DFT results

## CaZnO$_2$ (calcium zinc oxide) [No. 8]
MACE-MPA-0 (machine-learned potential) results
mean atomic volume: 14.6 Å3/atom

## Sr2HfNbO6 [P4/mmm]
PBEsol results
mean atomic volume: 13.4 Å3/atom

## hafnium(IV) selenide (HfSe$_2$) [No. 205]
PBE+D3(BJ) results
mean atomic volume: 23.3 Å3/atom

## dhcp palladium
PET-OMat-S (machine-learned potential) results
mean atomic volume: 15.4 Å3/atom
lab value: Pd (Fm-3m): volume 14.71 Å³/atom (diffraction)

## rock salt caesium bromide, external pressure of 3 GPa
SCAN results
mean atomic volume: 41.4 Å3/atom

## ZrMoC2 [R-3m]
PET-OMat-S (machine-learned potential) results
mean atomic volume: 11.5 Å3/atom

## Fe3CoB4 [Pm], -2% uniaxial strain along [001]
PET-OMat-S (machine-learned potential) results
mean atomic volume: 7.8 Å3/atom

## rock salt calcium monoselenide, [111] axis strained uniaxially by +1.2%
PBEsol results
mean atomic volume: 25.5 Å3/atom

## ordered Ta$_{0.5}$Nb$_{0.5}$VNi [No. 38]
PBE results
mean atomic volume: 14.1 Å3/atom

## zinc blende indium monoantimonide
rSCAN results
mean atomic volume: 35.0 Å3/atom
lab value: volume 34.12 Å³/atom (diffraction)

## Co4SnP [P-6m2], at 8 GPa
MACE-MPA-0 (machine-learned potential) results
mean atomic volume: 11.8 Å3/atom

## CdZnIn4O8 [F-43m], +2% biaxial strain in the (110) plane
MACE-MPA-0 (machine-learned potential) results
mean atomic volume: 14.2 Å3/atom

## thallium(I) metaphosphate (TlPO$_3$) [No. 114]
PBEsol results
mean atomic volume: 15.9 Å3/atom

## GeSSe [P1]
PET-OMat-S (machine-learned potential) results
mean atomic volume: 27.8 Å3/atom

## ordered Zr$_{0.25}$Ti$_{0.75}$Si$_{0.75}$Ge$_{0.25}$ [No. 6]
PET-OMAD-S (machine-learned potential) results
mean atomic volume: 15.5 Å3/atom

## EuSiCO [No. 156]
PBEsol results
mean atomic volume: 15.8 Å3/atom